DFT results

When BiSbSe3 (space group R3m) (biaxial ε∥ = +0.5%, (0001) plane) is calculated with PBE+D3(BJ), the V/N is 27.3 Å³/atom. When α-ThSi2-type SrSi2 is calculated with PBE, the V/N is 23.0 Å³/atom. When it is measured, the volume is 22.63 Å³/atom (diffraction). We ran MACE-MPA-0 (machine-learned potential) on Ga2NAs (space group P3m1) and found that its V/N is 17.3 Å³/atom. We ran PBEsol on MgZnSSe (space group P3m1) (uniaxially strained by +0.8% along [0001]) and found that its V/N is 22.6 Å³/atom.